Simulation summary

Calculations on monoclinic BaSI (C2/m, monoclinic) with r²SCANh yield a computed electronic band gap of 2.35 eV.
With DD-PBE0+SOC, we obtain for orthorhombic TaNbV2O10 (Amm2, orthorhombic) a computed electronic band gap of 3.25 eV.
With AM05, we obtain for orthorhombic BaAl2O4 (Ama2, orthorhombic) (+2% biaxial strain in the (001) plane, other dimensions held) a computed electronic band gap of 3.94 eV. Experimentally, BaAl2O4 (P63) has an optical gap of 6.5 eV (roughly, at 10 K, by ultraviolet excitation spectroscopy, on a powder).
With DFT (r2SCAN), we obtain for InGa3P2As2 (P3m1) (at 1 GPa) a computed electronic band gap of 1.04 eV.